DFT results

Task: estimate the MACE-MPA-0 (machine-learned potential) result for ordered In0.5Al0.5GaO3 (space group Cm, #8).
Answer: bulk modulus K 141 GPa

Task: estimate the rSCAN result for the (11-20) surface of Al2PAs (space group R3m) (9.9 Å film).
Answer: calculated band gap Eg 1.14 eV

Task: estimate the HSE06@PBE result for CdHgZn2Se4 (space group P3m1).
Answer: calculated largest eigenvalue gap in the neighborhood of the Fermi level 1.027 eV and calculated E_LUMO − E_HOMO 1.027 eV

Q: What does vdW-DF-C09 give for Al at the Si position (site 1 of 2) in Ge3SiC (space group R3m, #160) (1 out of 8) (remark: doubtful: it includes the strain energy of another functional's geometry)?
A: The substitution energy E_sub is 0.38 eV.

Q: What does PBE+D3(BJ) give for Sb at the Si position (site 3 of 3) in 6H-SiC (1 out of 24)?
A: The calculated largest eigenvalue gap in the neighborhood of the Fermi level is 1.899 eV and the calculated E_LUMO − E_HOMO is 0.000 eV.
Experiment gives undoped SiC (6H, P63mc) a band gap of 3.0 eV (298 K).

Task: estimate the DFT-PBEsol result for Zr at the Ti position (site 2 of 2) in titanium cobalt indium nitride (Ti5CoIn2N2) (space group I4/mmm, #139) (doped with 5% zirconium) (remark: not the ground state).
Answer: unit-cell parameter a 5.895 angstrom, c 7.988 angstrom, doped-site bond distance d_avg, averaged over the 2 nearest neighbours 2.192 angstrom and atomic volume change ΔΩ/Ω0 1.126 %

Task: estimate the DFT-r2SCAN result for an ordered In0.5Ga0.5P0.25As0.75(11-20) slab (space group R3m, #160) (film 6.1 angstroms in thickness).
Answer: electron affinity (EA) 4.71 eV

Task: estimate the RPBE result for a neutral vacant Al site (site 2 of 2) in ordered In0.25Al0.75P (space group I-42m, #121) (supercell size: 32 atoms) (remark: doubtful: the moment doesn't fit the electron count, so bands are partly filled on this k-mesh).
Answer: net μ_spin per cell 1.542 μ_B and largest single-site spin moment (m_max) 0.242 μ_B

Q: What does r2SCAN+rVV10 give for the (001) surface of LaMnSi2 (space group Cmcm) (4.0 Å film)?
A: The electronic DOS in a window of about ±0.2 eV centered on the Fermi energy is 0.436 states/eV per atom, the spin polarization P close to the Fermi level is -16.18 % and the largest single-site spin moment (m_max) is 3.549 μ_B.

Q: What does LAK give for Fe at the Ru position in intermetallic RuRhAgAl (space group F-43m, #216) (1 out of 8)?
A: The electronic DOS in a window of about ±0.4 eV centered on the Fermi energy is 0.831 states/eV per atom, the spin polarization P close to the Fermi level is -28.70 %, the net μ_spin per cell is 9.676 μ_B and the largest single-site spin moment (m_max) is 3.336 μ_B.

Task: estimate the DFT-PBEsol result for ordered Hf0.5ZrTi0.5N (space group Amm2, #38).
Answer: V/N 14.6 Å³/atom

Q: What does rev-vdW-DF2 give for a 2D form of Sc2Se2Te (space group R3m, #160) (1-layer slab)?
A: The heat of formation is -1.47 eV per atom.

Task: estimate the DFT-r2SCAN result for the (110) surface of PdAu (space group P4/nmm) (4.0 Å film).
Answer: E_vac − EF 5.39 eV

Task: estimate the DFT-PBE result for a (110)-cut slab of potassium fluoride (KF) (approximately 11 Å thick).
Answer: ionization energy 5.58 eV

Task: estimate the DFT-HSE06 result for an Al6As5P(10-10) slab (space group P31m, #157) (film 18.1 angstroms in thickness).
Answer: ionization energy 5.81 eV

Task: estimate the DFT-HSE06 result for the (11-20) surface of hexagonal diamond Si (space group P63/mmc) (11.4 Å film, hydrogen-capped).
Answer: calculated band gap Eg 1.76 eV
Experiment gives bulk Si (4-layer polytype, P63/mmc) a band gap of 1.2 eV (optical transmission).

Task: estimate the DFT (LDA) result for the (010) surface of monoclinic ZrO2 (space group P21/c) (5.2 Å film).
Answer: electron affinity (EA) 1.44 eV
In the lab, ZrO2 (phase not stated) shows an electron affinity of 2.4 eV.

Task: estimate the DFT-PBE result for the (110) surface of AgCdSb (space group F-43m) (6.9 Å film).
Answer: E_vac − EF 4.46 eV

Q: What does DFT-PBEsol give for a SbBN2(11-20) slab (space group R3m, #160) (film 5.8 angstroms in thickness) (remark: doubtful: the cells may differ in a second way, such as a distortion that only some of them made, so their differences needn't come from the stated change)?
A: The surface formation energy is -1.48 J/m^2.

Task: estimate the PET-OMat-S+D3(BJ) (machine-learned potential) result for neutral Hf on the Mg site (4-fold site) in ordered Mg2Hf0.5Zr0.5O4 (space group C2/m, #12) (28-atom cell, μi = μi(pure element)).
Answer: ΔEf 1.89 eV

Q: What does DFT-PBEsol give for a neutral P-on-In antisite (next to 1 As and 3 P) in In3P2As (space group Imm2) (30-atom cell)?
A: The average nearest-neighbor outward relaxation at the defect site is -0.123 angstrom and the largest displacement magnitude among host-lattice atoms is 0.184 angstrom.

Task: estimate the DFT-PBE result for the (100) surface of TiSiO4 (space group Cmmm) (6.3 Å film).
Answer: ionization energy 7.76 eV

Q: What does DFT (LDA) give for ordered In0.5Al0.5P0.5As0.5 (space group Pmm2, #25)?
A: The calculated band gap Eg is 1.05 eV.

Q: What does DFT-PBEsol give for N substituting for O (next to 1 Ge, 1 Si and 1 Ti) in SnGeTiSiO8 (space group Imm2) (1 in 24)?
A: The unit-cell parameter a is 6.367 angstrom, the cell length b is 6.441 angstrom, the c is 5.846 angstrom, the doped-site bond distance d_avg, averaged over the 3 nearest neighbours is 1.968 angstrom and the atomic volume change ΔΩ/Ω0 is 0.636 %.

Q: What does DFT-PBE give for a neutral Ti-on-Si antisite (site 2 of 2) in TiSi3O8 (space group C2/m) (36-atom cell)?
A: The average nearest-neighbor outward relaxation at the defect site is 0.117 angstrom and the largest displacement magnitude among host-lattice atoms is 0.134 angstrom.

Q: What does PET-OMAD-S+D3(BJ) (machine-learned potential) give for a 2D form of ordered Sb2Se0.5S2.5 (space group Cm, #8) (2-layer-thick film)?
A: The cleavage energy Ecl is 0.60 J/m^2.

Task: estimate the DFT-PBEsol result for the (001) surface of NiB (space group Cmcm) (10.4 Å film).
Answer: mean NN distance 1.930 angstrom, vertical distance between the film's topmost and bottommost nuclei 8.826 angstrom and minimum atomic pair distance r_min 1.787 angstrom

Q: What does MACE-MPA-0 (machine-learned potential) give for a neutral vacant K site in potassium iron selenide (KFeSe2) (space group C2/c, #15) (32-atom cell, μi = μi(pure element)) (remark: doubtful: it relaxed to a cell whose proportions differ from the given one's by over 8%)?
A: The ΔEf is 2.11 eV.

Task: estimate the PW91 result for AgAuCu3Al5 (space group Cm) (remark: doubtful: it includes the strain energy of another functional's geometry).
Answer: heat of formation -0.20 eV per atom

Q: What does DFT-PBEsol give for Zn2MgSeTe2 (space group Imm2, #44)?
A: The calculated minimum direct band gap is 1.163 eV.

Q: What does PBE0@PBE give for ordered Sn0.5Ge0.5O2 (space group I-4m2, #119)?
A: The calculated largest eigenvalue gap in the neighborhood of the Fermi level is 3.402 eV and the calculated E_LUMO − E_HOMO is 3.402 eV.

Task: estimate the PET-MAD-S 1.6 (machine-learned potential) result for a hcp Zr(0001) slab (film 12.9 angstroms in thickness).
Answer: surface formation energy 1.79 J/m^2
As measured, Zr (α (hcp), P63/mmc) has a mean surface energy of 1.9 J/m².